Crystal, Symmetry, Case, Functional, Result, experiment
sulfur tetrabromide, #198, -, r2SCAN+rVV10, volume per atom 32.6 A^3/atom, -
Nb₂Se₃, #11, -, r2SCAN meta-GGA, volume per atom 20.6 A^3/atom, volume = 20.02 Å³/atom (diffraction)
LiTl₂ScF₆, #164, -, HSE06 hybrid DFT, calculated VBM–CBM gap 6.10 eV, -
Mn2OF2, Cc, -, "a learned potential, which relaxed it where DFT didn't", MLIP-relaxed volume 12.51 A^3/atom; formation energy from geometry optimization with a machine learning interatomic potential alone -2.543 eV/atom; ML-predicted energy above hull at the ML-relaxed geometry 65 meV per atom, -
Lu₆VSb₂, #189, -, r2SCAN meta-GGA, FM stabilisation energy against the most favourable competing order 77 meV per magnetic atom, -
trimolybdenum phosphide, #223, -, r2SCAN meta-GGA, density 9.28 g/cm^3; cohesive energy 5.23 eV/atom; density of states at the Fermi energy 0.54 per eV per atom, "Mo3P (α-V3S type, I-42m): density = 9.07 g/cm³ (298 K)"
RbBr₂, #139, -, HSE06 hybrid DFT, calculated E_g (direct) 2.62 eV, -
ζ-Fe2N-type divanadium carbide, -, -, r2SCAN meta-GGA, magnetization M 0.00 μ_B/atom, -
iron oxyhydroxide, #44, -, r2SCAN meta-GGA, magnetization M 0.00 μ_B/atom, -
YRu₂, #227, no spin, r2SCAN meta-GGA, density 9.14 g/cm^3; cohesive energy 5.86 eV/atom; density of states at the Fermi energy 1.10 per eV per atom, -
HfTa₂Ir₂B₂, #65, -, r2SCAN meta-GGA, bulk elastic modulus 275 GPa, -
ZrVCrAl, #216, -, r2SCAN+rVV10, density 5.54 g/cm^3; energy relative to competing phases -35 meV per atom; cohesive energy 4.92 eV/atom, -
K2SnBr6, P21/c, -, r2SCAN+rVV10, density 3.89 g/cm^3; energy relative to competing phases 37 meV per atom; cohesive energy 2.90 eV/atom, K2SnBr6 (phase not stated): density = 3.783 g/cm³
MgBeP₂O₇, #1, -, HSE06 hybrid DFT, calculated E_g (direct) 7.50 eV; density 2.46 g/cm^3; energy relative to competing phases 43 meV per atom, -
Mn3MoN4, P-43m, -, r2SCAN meta-GGA, calculated VBM–CBM gap 0.58 eV, -
NaMgP, #62, -, r2SCAN meta-GGA, volume per atom 19.9 A^3/atom, -
bismuth bromide, #194, -, HSE06 hybrid DFT, calculated E_g (direct) 3.79 eV, -
cesium lead bromide, #194, -, r2SCAN+rVV10, density 4.96 g/cm^3; energy relative to competing phases 45 meV per atom; cohesive energy 3.11 eV/atom, "CsPbBr3 (orthorhombic, Pnma): density = 4.87 g/cm³ (300 K)"
KAcFe₂O₆, #225, -, r2SCAN+U, E_form -2.11 eV/atom, -
FePO4, Pc, -, r2SCAN+U, E_form -2.17 eV/atom, FePO4 (phase not stated): formation enthalpy = -299.6 kcal/mol (298 K)
Pb₃ZrF₁₀, #62, -, PBE0, calculated VBM–CBM gap 7.13 eV, -
FrAuO₂, #63, -, r2SCANh, E_form -0.81 eV/atom, -
Sc₂V₅O₈, #3, -, r2SCAN+U, volume per atom 10.8 A^3/atom, -
CsSrBr3, Pnma, -, HSE06 hybrid DFT, calculated VBM–CBM gap 5.86 eV, -